Simulation summary

Within PET-OMat-S (machine-learned potential), WCu2MgO6 in R3 (remark: without LO-TO splitting) is found to have an ω_max(Γ) of 766 1/cm.

GeS2 in I-42d (+2.4% biaxial strain in the (110) plane, other dimensions held) was studied in HSE06 hybrid DFT (remark: without LO-TO splitting), where its ω_max(Γ) equals 401 1/cm.

VGdO4 in P4/nbm was studied in HSE06 hybrid DFT, where its net spin moment equals 1.17 μB/atom.

Within HSEsol, Al2GaCo3 in P4/mmm is found to have a DOS within ~0.2 eV of EF of 0.224 states/eV per atom, a shear modulus (VRH average) of 144.6 GPa, an E_Hill of 355.4 GPa, a stiffness matrix element C11 of 383.9 GPa, a stiffness matrix element C12 of 135.0 GPa and a stiffness matrix element C13 of 136.7 GPa.

Within r²SCAN+SOC, CuZr2Hf in P4/mmm is found to have a volume per atom of 20.0 A^3/atom.

Within DFT (PBEsol), beta-Y2Si2O7 in C2/m (-1% biaxial strain in the (001) plane) (remark: without LO-TO splitting) is found to have an ω_max(Γ) of 1072 1/cm.

inverse Heusler GaNiFe2 was studied in HSE06 hybrid DFT, where its frequency of the lowest Γ-point optical mode (negative values denote imaginary frequencies) equals -261.9 1/cm.

Within PBEsol+D3, Al3PSb2 in Imm2 is found to have a calculated min. direct gap of 0.797 eV.

Within MGGAC, Cu3InY2O6 in C2/m (at 4 GPa) is found to have a calculated min. direct gap of 2.267 eV.

Within r2SCAN meta-GGA, A15 Cr3Si (-3% biaxial strain in the (111) plane) is found to have a volume per atom of 10.8 A^3/atom. Experiment gives unstrained Cr3Si (Pm-3n) a volume of 11.81 Å³/atom (diffraction).

AlInTe3 in Cc was studied in DD-r²SCANH, where its calculated energy gap equals 1.85 eV.

Within DFT (PBEsol), Ga2In3P3As2 in Imm2 (+2% biaxial strain in the (001) plane) is found to have an elastic strain energy of 5.572 meV atom⁻¹ and a mean in-plane stress σ∥ (positive = tensile) of 1.801 GPa.

Within PET-MAD-S 1.6 (machine-learned potential), Be2Cd2SSe3 in Amm2 is found to have a bulk elastic modulus of 64 GPa.

Within r²SCAN+rVV10, γ-TeO2 (-2.4% uniaxial strain along [100]) is found to have a calculated min. direct gap of 3.598 eV. As measured, unstrained TeO2 (alpha-TeO2 (paratellurite), P41212) has a smallest direct gap of 3.79 eV (powder, diffuse reflectance spectroscopy).

Within HSE06 hybrid DFT, Ca2SrNAs in P4/mmm is found to have an enthalpy of formation of -1.06 eV atom⁻¹.

Mo2V3 in R-3m (-2.25% uniaxial strain along [0001], other dimensions held) was studied in PET-OMat-S (machine-learned potential) (remark: without LO-TO splitting), where its ω_max(Γ) equals 273 1/cm.